Task: estimate the DFT-HSE06 result for SnCaTeO6 [No. 149].
Answer: atomic volume 13.5 Å³/atom

Task: estimate the MS2 result for Pt2Nb3TiTa2 [No. 5].
Answer: atomic volume 16.9 Å³/atom

Task: estimate the DFT (LDA) result for scandium(III) oxide [No. 167].
Answer: atomic volume 11.3 Å³/atom
In experiments on Sc2O3 (Ia-3), the volume is 11.89 Å³/atom (296 K, diffraction).

Task: estimate the DFT-PBEsol result for AuCsC2 [No. 123].
Answer: atomic volume 28.9 Å³/atom